Benchmark for C6H6N6O3 (P21/m)

Volume: calculated: r2SCAN+rVV10 9.9 Å³/atom | lab: 10.78 Å³/atom (293 K, diffraction)